With HISS, we obtain for the (100) surface plane of Zn2Cd3S3Se2 (Imm2) (4.0 Å thick film) a computed smallest direct gap of 3.301 eV. Calculations on the (100) surface plane of HfCa2O4 (Pbam) (14.2 Å thick film) with r2SCAN+SOC yield a computed smallest direct gap of 2.968 eV. With HSEsol, we obtain for the (100) surface plane of NbRbFr2Te4 (I-42m) (9.2 Å thick film) (remark: doubtful: the cells may differ in a second way, such as a distortion that only some of them made, so their differences needn't come from the stated change) a computed smallest direct gap of 1.925 eV. Calculations on GaBiTeO6 (P312) with HSEsol+SOC yield a computed smallest direct gap of 2.976 eV and a hole mass (harmonic mean over directions) of 0.539 m_e. In the lab, it shows a band gap of 3.49 eV (298 K, UV-vis diffuse reflectance). Calculations on the (010) surface plane of α-Rb2Te (11.0 Å thick film) with DFT (PBEsol) yield a computed smallest direct gap of 1.609 eV. Calculations on the (010) surface plane of Zn3BeSeTe3 (Cm) (6.2 Å thick film) with HSE06 hybrid DFT yield a computed smallest direct gap of 2.919 eV. Calculations on the (001) surface plane of CrSr2N3 (P-1) (6.0 Å thick film) with HISS yield a computed smallest direct gap of 2.964 eV. With rVV10, we obtain for a nanosheet of Mo5S6Se4 (Cm) (1L) a computed smallest direct gap of 1.517 eV.